Crystal & Space group & Case & experiment & Theory & Remark & Result \\
\hline
CaB2C2 & I4/mcm & - & - & RPA@r2SCAN & - & formation energy -0.41 eV/atom \\
orthorhombic palladium platinum nickel boride PdPtNi4B2 & Amm2, orthorhombic & - & - & r2SCAN+rVV10 & - & formation energy -0.23 eV/atom \\
TiTaCr4 & F-43m & neutral Ti vacancy, 24-atom cell, from the pure elements & - & PET-OMat-S (machine-learned potential) & - & formation energy 4.67 eV \\
rhombohedral ordered Ge0.5625Si0.4375 & R3m, rhombohedral & - & - & revPBE0 & - & calculated widest gap near the Fermi level 1.585 eV; calculated gap between filled and empty levels 1.585 eV \\
tetragonal Y5Sc3 intermetallic & P4mm, tetragonal & neutral Sc interstitial (Sc_i), supercell size: 32 atoms, chemical potential limit: Sc-rich & - & HSE & doubtful: it includes the strain energy of another functional's geometry & formation energy 1.12 eV \\
tetragonal lanthanum titanium nitride La3Ti2N6 & I4/mmm, tetragonal & (101) facet, 7.7 Å thick layer & - & DFT-LDA & doubtful: it includes the strain energy of another functional's geometry & surface energy 1.46 J/m2 \\
orthorhombic UO2Br & Cmcm, orthorhombic & - & volume 20.63 Å³/atom (diffraction) & r2SCAN+D3(BJ) & - & volume 20.8 Å³/atom \\
barium silver silicide BaAgSi & - & (11-20)-oriented film, thickness: approx. 11 Å, indexing: ordered cell, substitution: Au for outermost Ag & - & r²SCAN & - & work function 3.20 eV \\
MAX-phase Zr2InN & - & P substitutional on N (P_N), site fraction 1/8 & - & GGA-PBEsol & - & substitution energy 2.01 eV \\
monoclinic hafnium tin oxide HfSn3O8 & Cm, monoclinic & Sb substitutional on Sn (Sb_Sn) (site 1 of 3), site fraction 1/9 & - & GGA-PBEsol & - & substitution energy 1.59 eV \\
CrB-type ZrAl & Cmcm, orthorhombic & Ta substitutional on Zr (Ta_Zr), site fraction 1/12 & - & GGA-PBEsol & - & density of states within about 0.4 eV of the Fermi level 0.735 states/eV per atom \\
Sc2Te3 & Fddd & (001) surface, 6.1 Å film & - & r²SCAN & - & surface energy 0.42 J/m2 \\